## YScInN3 (P3m1, No. 156), substitutional Hf on the Sc site (Hf_Sc), sublattice concentration 1/4
DFT-PBEsol results
computed largest spacing between adjacent energy levels near the Fermi level: 0.926 eV
computed E_gap (HOMO-LUMO): 0.000 eV

## Li3FeF6 (P-31m, No. 162), substitutional Ni on the Li site (Ni_Li) (site 2 of 2), sublattice concentration 1/9
DFT (LDA) results
computed largest spacing between adjacent energy levels near the Fermi level: 1.224 eV

## Ge3Si7 (Cm, No. 8), substitutional B on the Si site (B_Si) (site 6 of 7), sublattice concentration 1/21
GFN1-xTB (tight binding) results
computed largest spacing between adjacent energy levels near the Fermi level: 0.390 eV
computed E_gap (HOMO-LUMO): 0.000 eV
lab value: Si0.7Ge0.3 (alloy, amorphous): optical gap 1.5 eV (film, hydrogenated (a-SiGe:H), Tauc plot)

## LiYSe2 (R-3m, No. 166), substitutional Zr on the Y site (Zr_Y), 14.3% Zr doping
DFT-PBEsol results
computed largest spacing between adjacent energy levels near the Fermi level: 1.172 eV
computed E_gap (HOMO-LUMO): 0.000 eV

## MgZnO2 (P3m1, No. 156), substitutional Ag on the Zn site (Ag_Zn), sublattice concentration 1/9
PBE+D3 results
computed largest spacing between adjacent energy levels near the Fermi level: 1.270 eV
computed E_gap (HOMO-LUMO): 0.000 eV
lab value: Mg0.5Zn0.5O (alloy): band gap 4.5 eV (film, metastable solid solution)

## Na4Mg4Sb3P (Cm)
DFT-HSE06 results
computed largest spacing between adjacent energy levels near the Fermi level: 1.146 eV
computed E_gap (HOMO-LUMO): 1.146 eV

## W3MoSe8 (P-6m2, No. 187), substitutional As on the Se site (As_Se) (site 1 of 4), sublattice concentration 1/24
PBE0 results
computed largest spacing between adjacent energy levels near the Fermi level: 0.917 eV
computed E_gap (HOMO-LUMO): 0.000 eV

## cubic Si3N4, neutral N vacancy defect (Vac_N), 28 atoms per supercell
HSEsol results
computed largest spacing between adjacent energy levels near the Fermi level: 1.776 eV
computed E_gap (HOMO-LUMO): 0.000 eV
lab value: undoped Si3N4 (Fd-3m): band gap 5.05 eV

## Mg2GeSiN4 (Pc, No. 7)
revTPSS results
computed largest spacing between adjacent energy levels near the Fermi level: 3.168 eV
computed E_gap (HOMO-LUMO): 3.168 eV

## Mo2SSe2Te (P3m1, No. 156)
DFT-HSE06 results
computed largest spacing between adjacent energy levels near the Fermi level: 0.822 eV
computed E_gap (HOMO-LUMO): 0.822 eV

## Hg2ZnTeS2 (Cm, No. 8), neutral Hg-on-Te antisite (Hg_Te), 30 atoms per supercell
HSE06+D3(BJ) results
computed largest spacing between adjacent energy levels near the Fermi level: 1.087 eV
computed E_gap (HOMO-LUMO): 0.000 eV

## Mg4GeSiO8 (P3m1, No. 156), neutral O vacancy defect (Vac_O) (site 3 of 4), 28 atoms per supercell
HSE06@PBE results
computed largest spacing between adjacent energy levels near the Fermi level: 4.135 eV
computed E_gap (HOMO-LUMO): 4.135 eV